Computed values

LiFeSe2 (R-3m); SevenNet-0 (machine-learned potential); energy relative to the I41/amd phase: -44.89 meV atom⁻¹
Rb2CuCrCl6 (P-3m1), spins parallel; DFT-LDA; average volume per atom: 22 Å³ per atom
Ir3Zn4 (R-3m); OFR2; D(E) averaged from about 0.2 eV below to about 0.2 eV above E_F: 0.647 states/eV per atom
NiGe (P213), +2% uniaxial strain along [111], other dimensions held; r²SCAN; average distance from each atom to its closest neighbor: 2.433 Å; min. Ni–1NN distance: 2.426 Å; longest center-to-vertex distance in the Ni coordination polyhedron: 2.926 Å
CsMnBr3 (Pm-3m); r²SCAN; conduction-band effective mass: 0.80 m_e
AlSiO3 (P-31m), +0.5% biaxial strain in the (0001) plane; GLLB-SC (remark: doubtful: the result may have an error that comes from the set-up or the analysis); calculated lowest direct band-gap energy E_dir: 8.628 eV
L10 CoNi, started as P4/mmm; r²SCAN+SOC; magnetic moment: 1.3 Bohr magnetons per atom [measured: CoNi (alloy, Fm-3m): saturation moment per atom = 1.235 μB (magnetic induction)]
YScInN3 (Imm2); MS2 (remark: doubtful); direction-averaged hole mass m_h (harmonic mean): 0.625 m_e
ScAuGa (Imm2); PET-OMAD-S (machine-learned potential); G_Hill: 54.44 GPa; E_VRH: 139.5 GPa; energy relative to the P-6m2 phase: -3.84 meV atom⁻¹; ν_H: 0.281; polycrystalline longitudinal elastic wave velocity v_l: 4.300 km s⁻¹; aggregate shear-wave velocity V_S: 2.373 km s⁻¹
La2Pd3CuGa4 (P-4m2); vdW-DF-cx (remark: doubtful: it includes the strain energy of another functional's geometry); formation energy: -0.7 eV per atom
CuV2Si2 (P4/mbm); SevenNet-0 (machine-learned potential); lowest zone-center optical phonon frequency (negative if imaginary): 118.3 1/cm
LuTa3O9 (Pnma); GGA-PBEsol; static dielectric constant: 39
BaRhPb3 (I4mm); PET-OMat-S (machine-learned potential); bulk elastic modulus: 50 GPa
SrAu2GeS2Se2 (P2_12_12); M06-2X; calculated lowest direct band-gap energy E_dir: 4.182 eV
Sn4CGe3 (P3m1); GFN1-xTB (tight binding); G_Hill: 8.44 GPa; E_VRH: 24.33 GPa; C11: 72.24 GPa; C12: 66.36 GPa; C13: 59.61 GPa; C33: 130.1 GPa
Mg5Zr3 (I4/mmm), -1.5% biaxial strain in the (001) plane; DFT-LDA; D(E) averaged from about 0.2 eV below to about 0.2 eV above E_F: 0.998 states/eV per atom
chalcopyrite MgSiP2, +1% uniaxial strain along [100], other dimensions held; HSE; average distance from each atom to its closest neighbor: 2.327 Å; min. P–1NN distance: 2.252 Å; longest center-to-vertex distance in the P coordination polyhedron: 2.254 Å
TaV3Co4Ge4 (Pm); MACE-MPA-0 (machine-learned potential); formation energy: -0.3 eV per atom
double perovskite Sr2YSbO6, at 8 GPa; CHGNet 0.3.0 (machine-learned potential); average volume per atom: 14 Å³ per atom
L10 PtFe (P4/mmm), +1.6% biaxial strain in the (001) plane; r²SCAN+rVV10 (remark: not the ground state); calculated energy band gap: 0.0 eV
C6H13ClN2 (Cmc2_1), at 2 GPa; HSE06+D3(BJ); lowest zone-center optical phonon frequency (negative if imaginary): 43.63 1/cm
Mo3Ir2NiSi3 (P3m1); PET-OMat-S (machine-learned potential) (remark: without LO-TO splitting); highest optical phonon frequency at Γ: 348 1/cm
hexagonal WC (P-6m2); rSCAN; average volume per atom: 10 Å³ per atom [measured: volume = 10.38 Å³/atom (diffraction)]
Ga3Al4N3As4 (Imm2), +6.75% shear strain between [010] and [001]; GGA-PBEsol; D(E) averaged from about 0.4 eV below to about 0.4 eV above E_F: 0.130 states/eV per atom; E_strain: 14.18 meV atom⁻¹; τ: 4.005 GPa